## GeBi3SbTe7 (P3m1)
rev-vdW-DF2 results
lattice parameter a: 4.367 angstrom
unit-cell parameter c: 23.84 angstrom
density: 7.231 g/cm3
average nearest-neighbor distance ⟨dNN⟩: 3.069 angstrom

## ordered ZnSe0.5Te0.5 (P3m1), -2.4% strain applied along the [0001] axis
DFT-r2SCAN results
lattice parameter a: 4.185 angstrom
unit-cell parameter c: 20.02 angstrom
density: 5.536 g/cm3
average nearest-neighbor distance ⟨dNN⟩: 2.499 angstrom
smallest first-neighbour distance of selenium: 2.431 angstrom
longest center-to-vertex distance in the Se coordination polyhedron: 2.514 angstrom

## Ba2Ni5Ge4 (C2/m), -0.8% biaxial strain in the (010) plane
DFT-r2SCAN results
lattice parameter a: 12.37 angstrom
unit-cell parameter b: 4.046 angstrom
unit-cell parameter c: 9.463 angstrom
density: 6.854 g/cm3
average nearest-neighbor distance ⟨dNN⟩: 2.491 angstrom
smallest first-neighbour distance of barium: 3.359 angstrom
measured: Ba2Ni5Ge4 (C2/m): a = 12.523, b = 4.056, c = 9.503 Å (on the paper's own axes)

## Gd2O2Se (P-3m1)
DFT-PBEsol results
lattice parameter a: 3.852 angstrom
unit-cell parameter c: 6.814 angstrom
density: 8.071 g/cm3
average nearest-neighbor distance ⟨dNN⟩: 2.428 angstrom
smallest first-neighbour distance of oxygen: 2.292 angstrom
longest center-to-vertex distance in the O coordination polyhedron: 2.298 angstrom
measured: a = 3.873, c = 6.854 Å (hexagonal La2O3 type)

## Co2Al13Cd (Amm2), -1% biaxial strain in the (001) plane
DFT-PBE results
lattice parameter a: 8.463 angstrom
unit-cell parameter b: 5.229 angstrom
unit-cell parameter c: 11.89 angstrom
density: 3.667 g/cm3
average nearest-neighbor distance ⟨dNN⟩: 2.537 angstrom
smallest first-neighbour distance of cobalt: 2.438 angstrom

## InBGaAl2As5 (R3m)
DFT-PBEsol results
lattice parameter a: 3.940 angstrom
unit-cell parameter c: 48.99 angstrom
density: 4.718 g/cm3
average nearest-neighbor distance ⟨dNN⟩: 2.363 angstrom

## LiPbFeF6 (P-31c)
PBE+U results
lattice parameter a: 5.307 angstrom
unit-cell parameter c: 10.61 angstrom

## LuAuSn (F-43m)
DFT-PBE results
lattice parameter a: 6.658 angstrom
density: 11.04 g/cm3
average nearest-neighbor distance ⟨dNN⟩: 2.883 angstrom
smallest first-neighbour distance of gold: 2.883 angstrom
longest center-to-vertex distance in the Au coordination polyhedron: 2.883 angstrom
measured: a = 6.565 Å (X-ray diffraction)

## Mn3FeGe4 (R3), at 4 GPa
DFT-PBE results
lattice parameter a: 6.651 angstrom
unit-cell parameter c: 8.109 angstrom
density: 8.196 g/cm3
average nearest-neighbor distance ⟨dNN⟩: 2.391 angstrom

## antifluorite lithium telluride
DFT-PBEsol results
lattice parameter a: 6.448 angstrom
density: 3.506 g/cm3
average nearest-neighbor distance ⟨dNN⟩: 2.792 angstrom
smallest first-neighbour distance of lithium: 2.792 angstrom
longest center-to-vertex distance in the Li coordination polyhedron: 2.792 angstrom
measured: a = 6.5 Å (fluorite, X-ray diffraction), density = 3.39 g/cm³ (fluorite, X-ray)

## ordered Hf3Ta0.5Nb0.5C4 (C2/m), -3% (001) biaxial strain
DFT-r2SCAN results
lattice parameter a: 20.66 angstrom
unit-cell parameter b: 3.147 angstrom
unit-cell parameter c: 5.706 angstrom
density: 12.94 g/cm3
average nearest-neighbor distance ⟨dNN⟩: 2.240 angstrom
smallest first-neighbour distance of hafnium: 2.252 angstrom

## SrCa6Cd (P4/mmm), +0.8% (001) biaxial strain
DFT-PBEsol results
lattice parameter a: 5.660 angstrom
unit-cell parameter c: 9.408 angstrom
density: 2.427 g/cm3
average nearest-neighbor distance ⟨dNN⟩: 3.576 angstrom
smallest first-neighbour distance of cadmium: 3.462 angstrom
longest center-to-vertex distance in the Cd coordination polyhedron: 3.462 angstrom

## ordered Sn0.2Ge0.8S0.2Te0.8 (R3m), +1% strain applied along the [11-20] axis
rev-vdW-DF2 results
lattice parameter a: 4.194 angstrom
unit-cell parameter c: 53.27 angstrom
density: 5.807 g/cm3
average nearest-neighbor distance ⟨dNN⟩: 2.820 angstrom
smallest first-neighbour distance of tellurium: 2.838 angstrom
longest center-to-vertex distance in the Te coordination polyhedron: 3.222 angstrom

## Pd3Ni4Ge4Si (I4mm), +1% (001) biaxial strain
DFT-r2SCAN results
lattice parameter a: 5.325 angstrom
unit-cell parameter c: 11.76 angstrom
density: 8.693 g/cm3
average nearest-neighbor distance ⟨dNN⟩: 2.413 angstrom
smallest first-neighbour distance of palladium: 2.392 angstrom
longest center-to-vertex distance in the Pd coordination polyhedron: 2.757 angstrom

## GeSiCSn (Cm), -1.5% biaxial strain in the (001) plane
DFT-PBE results
lattice parameter a: 13.31 angstrom
unit-cell parameter b: 3.745 angstrom
unit-cell parameter c: 6.539 angstrom
density: 5.221 g/cm3
average nearest-neighbor distance ⟨dNN⟩: 2.113 angstrom
smallest first-neighbour distance of silicon: 1.924 angstrom

## CuInO2 (P4mm)
DFT-PBE results
lattice parameter a: 3.996 angstrom
density: 6.646 g/cm3
average nearest-neighbor distance ⟨dNN⟩: 2.073 angstrom

## ordered Ga0.5Al0.5As0.5Sb0.5 (Pmm2)
DFT-PBEsol results
lattice parameter a: 4.179 angstrom
unit-cell parameter b: 4.179 angstrom
unit-cell parameter c: 5.912 angstrom
density: 4.719 g/cm3
average nearest-neighbor distance ⟨dNN⟩: 2.526 angstrom

## K2BaSi4 (Ima2), +2.4% uniaxial strain along [010]
DFT-PBE results
lattice parameter a: 9.928 angstrom
unit-cell parameter b: 19.66 angstrom
unit-cell parameter c: 8.923 angstrom
density: 2.501 g/cm3
average nearest-neighbor distance ⟨dNN⟩: 2.811 angstrom
smallest first-neighbour distance of silicon: 2.405 angstrom

## CaMg2Bi2 (P-3m1), +1% uniaxial strain along [1-100]
DFT-PBEsol results
lattice parameter a: 4.767 angstrom
unit-cell parameter c: 7.574 angstrom
density: 5.681 g/cm3
average nearest-neighbor distance ⟨dNN⟩: 2.991 angstrom
smallest first-neighbour distance of magnesium: 2.920 angstrom
longest center-to-vertex distance in the Mg coordination polyhedron: 2.972 angstrom
measured: unstrained CaMg2Bi2 (Al2CaSi2 type, P-3m1): density = 5.8 g/cm³ (direct density measurement); unstrained CaMg2Bi2 (CaAl2Si2 type, trigonal, P-3m1): a = 4.733, c = 7.678 Å (300 K, neutron powder diffraction)

## Cd4Hg2SSe5 (P3m1)
DFT-r2SCAN results
lattice parameter a: 4.326 angstrom
unit-cell parameter c: 21.17 angstrom
density: 6.183 g/cm3
average nearest-neighbor distance ⟨dNN⟩: 2.635 angstrom
smallest first-neighbour distance of mercury: 2.611 angstrom
longest center-to-vertex distance in the Hg coordination polyhedron: 2.687 angstrom

## LaYAl2O6 (R32), -0.5% (0001) biaxial strain
DFT-PBE results
lattice parameter a: 5.336 angstrom
unit-cell parameter c: 13.03 angstrom
density: 5.857 g/cm3
average nearest-neighbor distance ⟨dNN⟩: 1.997 angstrom
smallest first-neighbour distance of oxygen: 1.901 angstrom
longest center-to-vertex distance in the O coordination polyhedron: 1.925 angstrom

## ordered In0.5Ga0.5AlO3 (R3), +2.4% strain applied along the [0001] axis
DFT-PBEsol results
lattice parameter a: 4.999 angstrom
unit-cell parameter c: 13.66 angstrom
density: 5.637 g/cm3
average nearest-neighbor distance ⟨dNN⟩: 1.916 angstrom
smallest first-neighbour distance of indium: 2.079 angstrom
longest center-to-vertex distance in the In coordination polyhedron: 2.285 angstrom

## W3MoS8 (P-6m2), at 4 GPa
PBE+D3(BJ) results
lattice parameter a: 3.120 angstrom
unit-cell parameter c: 23.33 angstrom
density: 7.630 g/cm3
average nearest-neighbor distance ⟨dNN⟩: 2.393 angstrom
smallest first-neighbour distance of tungsten: 2.395 angstrom
longest center-to-vertex distance in the W coordination polyhedron: 2.395 angstrom

## B2S2Te (I41md), -3.6% strain applied along the [110] axis
DFT-PBE results
lattice parameter a: 6.178 angstrom
unit-cell parameter c: 8.783 angstrom
density: 4.232 g/cm3
average nearest-neighbor distance ⟨dNN⟩: 2.005 angstrom
smallest first-neighbour distance of tellurium: 2.250 angstrom
longest center-to-vertex distance in the Te coordination polyhedron: 2.250 angstrom

## Pb2TeSeO6 (Pm), -2% uniaxial strain along [010]
DFT-PBEsol results
lattice parameter a: 4.458 angstrom
unit-cell parameter b: 5.560 angstrom
unit-cell parameter c: 6.700 angstrom
density: 7.419 g/cm3
average nearest-neighbor distance ⟨dNN⟩: 1.943 angstrom
smallest first-neighbour distance of oxygen: 1.705 angstrom

## BaAuInAs2 (P3m1), -1.5% uniaxial strain along [0001]
DFT-PBEsol results
lattice parameter a: 4.463 angstrom
unit-cell parameter c: 7.774 angstrom
density: 7.417 g/cm3
average nearest-neighbor distance ⟨dNN⟩: 2.767 angstrom
smallest first-neighbour distance of arsenic: 2.578 angstrom
longest center-to-vertex distance in the As coordination polyhedron: 2.764 angstrom

## Ga3V3N8 (P-6), +1% (0001) biaxial strain
DFT-PBEsol results
lattice parameter a: 8.219 angstrom
unit-cell parameter c: 3.113 angstrom
density: 4.323 g/cm3
average nearest-neighbor distance ⟨dNN⟩: 1.796 angstrom
smallest first-neighbour distance of gallium: 1.845 angstrom
longest center-to-vertex distance in the Ga coordination polyhedron: 2.002 angstrom

## In3GaAl2N6 (P3m1)
DFT-PBEsol results
lattice parameter a: 3.325 angstrom
unit-cell parameter c: 32.75 angstrom
density: 5.847 g/cm3
average nearest-neighbor distance ⟨dNN⟩: 1.978 angstrom

## LuEu2Rh3Si8 (Immm)
PBE+U results
lattice parameter a: 4.184 angstrom
unit-cell parameter b: 9.354 angstrom
unit-cell parameter c: 12.16 angstrom

## YAl3O6 (R3), +2.4% strain applied along the [0001] axis
DFT-r2SCAN results
lattice parameter a: 4.999 angstrom
unit-cell parameter c: 13.50 angstrom
density: 4.534 g/cm3
average nearest-neighbor distance ⟨dNN⟩: 1.907 angstrom
smallest first-neighbour distance of aluminum: 1.854 angstrom
longest center-to-vertex distance in the Al coordination polyhedron: 2.002 angstrom

## α-germanium monotelluride (R3m)
DFT-PBEsol results
lattice parameter a: 4.163 angstrom
unit-cell parameter c: 10.48 angstrom
density: 6.338 g/cm3
average nearest-neighbor distance ⟨dNN⟩: 2.829 angstrom
smallest first-neighbour distance of germanium: 2.829 angstrom
longest center-to-vertex distance in the Ge coordination polyhedron: 3.129 angstrom
measured: a = 4.17, c = 10.66 Å (rhombohedral), density = 6.14 g/cm³

## SnSSe (C2/m)
r²SCAN+D3(BJ) results
lattice parameter a: 13.80 angstrom
unit-cell parameter b: 3.744 angstrom
unit-cell parameter c: 6.471 angstrom
density: 5.127 g/cm3
average nearest-neighbor distance ⟨dNN⟩: 2.620 angstrom
angle between the a and c axes of the conventional cell: 117.1 degrees